First-principles data

Cs2BaPtO4 (space group I-4m2)
functional: HSE03
lowest optical phonon at the zone centre (negative if imaginary): -106.6 cm⁻¹

monoclinic NaICl$_2$ (space group C2/c)
functional: MS-B86bl
volume: 35.8 Å³ per atom

Mg3Zn3S2Te3Se (space group Cm)
functional: DFT (PBEsol)
volume: 26.0 Å³ per atom

NaMoGa2F6 (space group Fm-3m)
functional: HISS
lowest optical phonon at the zone centre (negative if imaginary): -93.17 cm⁻¹

orthorhombic V$_5$Ni (space group Cmmm), at 1.5 GPa
functional: N12
density of states within about 0.2 eV of the Fermi level: 1.274 states/eV per atom

rhombohedral Rb$_2$K$_2$BeAsP (space group R3m)
functional: PET-OMAD-S (machine-learned potential)
volume: 34.4 Å³ per atom

orthorhombic Pt$_2$CuIn (space group Cmmm)
functional: optB86b-vdW
volume: 15.7 Å³ per atom

RbNa4CuO2Se (space group P4/mmm)
functional: HSE12
calculated band gap: 2.92 eV

tetragonal Ti$_2$NbTe$_2$ (space group I4/mmm), on the lattice of Hf2NbTe2
functional: HSE06+D3(BJ)
remark: without LO-TO splitting
highest zone-center phonon frequency: 273 cm⁻¹

B4NP2As (space group Pmm2)
functional: B3LYP
calculated band gap: 1.87 eV

Mn2FeNi (space group Pmm2), at 2 GPa
functional: HSE06 hybrid DFT
density of states within about 0.2 eV of the Fermi level: 0.529 states/eV per atom
mean Fermi velocity: 4.039 10⁵ m/s

tetragonal Mg$_4$S$_2$SeTe (space group I$\bar{4}$2m)
functional: vdW-DF3-opt2
mean electron effective mass: 0.24 electron masses

A15 V$_3$Ir, +3.6% biaxial strain in the (111) plane
functional: r2SCAN meta-GGA
volume: 14.0 Å³ per atom
measured: unstrained V3Ir (Pm-3n): volume = 13.70 Å³/atom (diffraction)

rhombohedral Cd$_2$BiSbO$_6$ (space group R$\bar{3}$)
functional: PBEsol+U+D3(BJ)
static dielectric constant: 28.9

NaLa2C3O9F (space group P-6m2)
functional: r2SCAN+D3(BJ)
remark: doubtful
hole mass (harmonic mean over directions): 1.966 m_e

hexagonal Sb$_2$Te (space group P$\bar{3}$m1), +1.6% uniaxial strain along [1-100]
functional: rVV10
volume: 33.8 Å³ per atom

orthorhombic In$_2$GaBSbP$_3$ (space group Pmm2)
functional: r2SCAN-L
hole mass (harmonic mean over directions): 0.182 m_e

orthorhombic Zn$_3$STe$_2$ (space group Imm2)
functional: HSE06 hybrid DFT
lattice constant a: 4.180 Å
lattice constant b: 12.54 Å
lattice constant c: 5.881 Å
density: 5.205 g/cm³
mean distance to the nearest neighbour: 2.460 Å
mean distance from Zn to its 4 nearest neighbours: 2.562 Å

trigonal Pt$_3$Ag$_2$Cu (space group P$\bar{3}$m1)
functional: r2SCAN meta-GGA
resistivity at 300 K: 3.9 μΩ cm

Ti6CoCuRh4 (space group I4/mmm, tetragonal)
functional: DFT (PBEsol)
remark: doubtful: two programs disagree under PBEsol
largest spin moment on one atom: 0.889 μB

orthorhombic Mo$_2$RhNi (space group Pmmm)
functional: DFT (PBEsol)
density of states within about 0.2 eV of the Fermi level: 0.778 states/eV per atom
mean Fermi velocity: 3.527 10⁵ m/s
shear modulus (Hill average): 129.8 GPa
Young's modulus (Hill average): 337.1 GPa
Poisson's ratio (Hill average): 0.299
longitudinal speed of sound in a polycrystal: 6.460 km/s

B19 TiPt (space group Pmma), +1.5% uniaxial strain along [001]
functional: PET-OMat-S (machine-learned potential)
lowest optical phonon at the zone centre (negative if imaginary): 61.27 cm⁻¹

PdAgCu (space group P3m1)
functional: EAM (force field)
elastic constant C44: 33.12 GPa
Poisson's ratio (Hill average): 0.375
longitudinal speed of sound in a polycrystal: 4.295 km/s
transverse speed of sound in a polycrystal: 1.923 km/s
elastic Debye temperature: 263.3 K

ZnTe
functional: r2SCAN meta-GGA
volume: 28.5 Å³ per atom
measured: volume = 28.22 Å³/atom (diffraction)